DFT results

r2SCAN+rVV10 predicts that a BiGe2O6(2-1-12) slab [No. 162] has a surface energy of 1.14 J m⁻².
r2SCAN gives the (10-11) surface of V3CoBe3B2 [P-62m] (no spin) a vacuum work function of 4.40 eV.
HSE06 predicts that HfTeSe [No. 186] (remark: without spin-orbit coupling) has a computed bandgap of 0.34 eV.
r2SCAN gives Be4WO7 [No. 216] a net spin moment of 0.00 μB per atom.
r2SCAN predicts that MgHfV2N4 [No. 164] has a computed bandgap of 0.00 eV.
r2SCAN gives 2H-NaTaS2 an E_form of -1.37 eV per atom.
Experimentally, GaSb (F-43m) has a formation enthalpy of -41.8 kJ/mol (298 K). r2SCAN gives zinc blende GaSb [No. 216] an E_form of -0.23 eV per atom.
Experiment gives NaCoO2 (R-3m) a thermal conductivity of 37 W/(m K) (in the basal plane, 300 K). r2SCAN+U predicts that P2-type NaCoO2 (temperature: 300, grain: 20) has a lattice thermal conductivity along the most conductive direction at 300 K (BTE, r2SCAN+U) of 54.30 W/(m K), a κl,avg (300 K, isotopically pure, BTE, r²SCAN+U) of 40.40 W/(m K), a four-phonon scattering fraction for heat-carrying modes at 300 K from the Boltzmann transport equation with r2SCAN+U of 8.0 %, a r2SCAN+U BTE phonon MFP at 50% thermal conductivity accumulation at 300 K of 45.9 nm, a κL along a at 300 K (BTE, r2SCAN+U) of 54.30 W/(m K) and a b-axis lattice thermal conductivity κl at T = 300 K from Boltzmann transport theory at the r²SCAN+U level of 54.30 W/(m K).
r2SCAN, harmonic gives Ta3W2B12 [No. 71] a highest frequency in the r²SCAN phonon dispersion of 940 cm-1, a lowest r2SCAN phonon frequency at zone-boundary points q = G/2 (negative if imaginary) of 100 cm-1 and an ω_upper/ω_lower of the lowest phonon gap (r2SCAN, 1 for no gap) of 2.05.
MPB, on r2SCAN+rVV10 with the gap of HSE06 predicts that InAl4As5 [No. 4] has a minimum wavelength for anomalous GVD in a waveguide of 698 nm.
r2SCAN gives Ca3Sb2 [P-3m1] (carriers: electrons, per-atom: 0.05) a r2SCAN superconducting Tc for n-type doping of 0.05 electrons/atom of 0.0 K, an anisotropic Tc at a doping of 0.05 electrons per atom (r2SCAN) of 0.0 K, a r2SCAN λep at 0.05 e⁻/atom doping of 0.30 and an α²F-weighted log-average phonon energy from r2SCAN with 0.05 excess electrons per atom of 11.1 meV.
r2SCAN predicts that NbP2 [No. 12] has a V/N of 16.1 Å³/atom.
rev-vdW-DF2 predicts that SrCaAg2As2 [No. 164] has a theoretical density of 5.85 g/cm^3 and a decomposition energy (negative if stable) of 24 meV per atom.
r2SCAN+U gives Mg3VO4 [No. 139] a maximum local moment m_max of 2.20 μ_B, a magnetization of 0.00 T and an energy by which FM order is favored over the best competing order of -75 meV per magnetic atom.
Boltzmann equation in r2SCAN+U+rVV10 predicts that SnMoO2F6 [Amm2] (temperature: 300) has a directionally averaged κL at 300 K (BTE, r2SCAN+U) of 4.45 W/(m K), a lattice thermal conductivity along the least conductive direction at 300 K (dispersion-corrected r2SCAN+U) of 1.55 W/(m K), a ratio of maximum to minimum directional lattice thermal conductivity at 300 K from the Boltzmann transport equation with r2SCAN+U of 3.85, a vdW-corrected r2SCAN+U average fractional phonon linewidth at 300 K of 2.6 % and a coherence fraction κC/κL at 300 K (r2SCAN+U, BTE) of 7.51 %.
r2SCAN predicts that HfZrAl6 [No. 139] has a V/N of 17.1 Å³/atom.
PBEsol+U, for one domain at 0 K gives NaBa7Fe2Ti3Nb3O24 [R3m] a magnitude of d33 along [001] of 14.6 pC/N.
r2SCAN predicts that MgMnV(BO3)2 [No. 34] has a bulk modulus K of 140 GPa.
In experiments on WC (P-6m2), the density is 15.7 g/cm³ (pore-free). PBEsol predicts that hexagonal WC has a theoretical density of 15.81 g/cm^3, a decomposition energy (negative if stable) of -168 meV per atom and a DOS at the Fermi level of 0.15 per eV per atom.
r2SCAN predicts that Li6Os8Rh7 [No. 164] has a computed bandgap of 0.00 eV.
HSE06 gives W4Re3Ru [No. 229] (remark: the magnetic order is undecided) a maximum local moment m_max of 1.27 μ_B, a magnetization of 0.24 T and an energy by which FM order is favored over the best competing order of 66 meV per magnetic atom.
r2SCAN+rVV10 gives an Au3Sn2Sb(10-16) slab [No. 194] a vacuum work function of 4.53 eV.
r2SCAN gives K5Na2LiSi8 [No. 19] an E_form of -0.14 eV per atom.
As measured, SnS2 (P-3m1) has a formation enthalpy of -153.5 kJ/mol (298 K). r2SCAN predicts that SnS2 [No. 227] has an E_form of -0.49 eV per atom.